Computed values

Within PBEsol, Cr2Pt9Cu (space group No. 139) (I4/mmm-type order, 67% pairs of dissimilar atoms) is found to have a formation energy of -0.20 eV per atom.
CaSnTeO6 (space group No. 149) (under uniaxial strain of +1% in the [1-100] direction) was studied in PBEsol, where its hole conductivity effective mass (directional harmonic mean) equals 3.416 m_0, its E(ε) − E(0) equals 0.651 meV atom⁻¹ and its uniaxial stress (tension positive) equals 1.686 GPa.
C4H12Br4FeAs (space group No. 216) was studied in PET-OMat-S+D3(BJ) (machine-learned potential), where its atomic volume equals 14.7 Å³/atom.
ZrW2O8 (space group No. 164) was studied in HSE06+D3, where its a-axis length equals 5.883 angstrom, its c equals 6.190 angstrom, its D_calc equals 5.253 g/cm3 and its average nearest-neighbor distance equals 1.792 angstrom. When ZrW2O8 (cubic, ordered, P213) is measured, the density is 5.0345 g/cm³ (0.3 K).
Within MACE-MPA-0 (machine-learned potential), SnGa4S7 (space group No. 7) (under biaxial strain of -2% in the (001) plane) is found to have an atomic volume of 23.9 Å³/atom. In the lab, unstrained SnGa4S7 (Pc) shows a volume of 22.91 Å³/atom (293 K, diffraction).
Within rVV10, XeC2O4F2 (space group No. 12) (external pressure of 1.5 GPa) is found to have an atomic volume of 15.3 Å³/atom.
Ni2PdAl (space group No. 123) was studied in EAM (force field) (remark: without LO-TO splitting), where its maximum zone-center phonon frequency (no LO-TO splitting) equals 302 cm⁻¹.
Within r²SCAN, Hg3ZnS2Se2 (space group No. 156) (under uniaxial strain of -0.5% in the [1-100] direction) is found to have a strain averaged over the two transverse directions of 0.168 %.
Au8Zn2Tl (space group No. 12) was studied in PBEsol, where its bulk modulus K equals 133 GPa.
MoNi3 (space group Pmmn) (+1.2% biaxial strain in the (010) plane) was studied in r²SCAN, where its d_max from Ni to its first coordination shell equals 2.594 angstrom and its strain along the (010) plane normal equals -0.843 %.
Within r²SCAN+D3(BJ), C10H10Br2CdN6O2 (space group No. 2) (fixed C10H10Cl2CdN6O2 cell) (remark: doubtful) is found to have a hole conductivity effective mass (directional harmonic mean) of 1.220 m_0.
In5GaAlN7 (space group No. 160) (under uniaxial strain of -0.5% in the [0001] direction) was studied in GFN1-xTB (tight binding), where its E(ε) − E(0) equals 0.125 meV atom⁻¹ and its uniaxial stress (tension positive) equals -0.622 GPa.
Tl2LiMnH6 (space group No. 164) was studied in r²SCAN+rVV10, where its formation energy equals 0.05 eV per atom.
LaTaO4 (space group No. 36) was studied in r²SCAN, where its a-axis length equals 3.956 angstrom, its b equals 14.73 angstrom, its c equals 5.646 angstrom, its D_calc equals 7.749 g/cm3, its average nearest-neighbor distance equals 2.024 angstrom and its minimum first-shell coordination distance d_min of Ta equals 1.903 angstrom. In the lab, it shows a = 3.935, b = 14.757, c = 5.633 Å (diffraction, on the paper's own axes).
Within PBEsol, HfZrIr2Co2Tl2 (space group No. 115) is found to have a shear sound speed (polycrystalline) of 1.955 km/s and a θD^el of 258.1 K.
Within PET-OMat-S (machine-learned potential), Mn4NiAl5 (space group No. 123) is found to have a Hill-averaged shear modulus GH of 84.21 GPa, a VRH-averaged elastic modulus E of 211.3 GPa, a stiffness matrix element C11 of 283.9 GPa, a stiffness matrix element C12 of 62.54 GPa, a stiffness matrix element C13 of 109.2 GPa and a stiffness matrix element C33 of 177.4 GPa.
Within RPA@PBEsol, RuNiAl2 (space group No. 123) (remark: doubtful: it includes the strain energy of another functional's geometry) is found to have a formation energy of -0.67 eV per atom.
ZrIr (space group No. 51) was studied in MACE-MPA-0 (machine-learned potential), where its formation energy equals -0.79 eV per atom.
TiV15 (space group No. 221) was studied in r²SCAN, where its DOS near EF (about ±0.4 eV) equals 1.621 states/eV per atom.
MoPt4 (space group No. 87) was studied in MN15-L, where its DOS near EF (about ±0.2 eV) equals 0.830 states/eV per atom.
LuMn2Si2 (space group No. 139) was studied in r²SCAN, where its magnetic moment equals 0.90 Bohr magnetons per atom.
Within PBEsol, KLiNb2Se6 (space group No. 146) is found to have a bulk modulus K of 19 GPa.
Within PET-OMat-S (machine-learned potential), TaIrCoZn (space group F-43m) (remark: without LO-TO splitting) is found to have a maximum zone-center phonon frequency (no LO-TO splitting) of 195 cm⁻¹.
HgIrF6 (space group No. 148) was studied in HSE06, where its atomic volume equals 15.4 Å³/atom.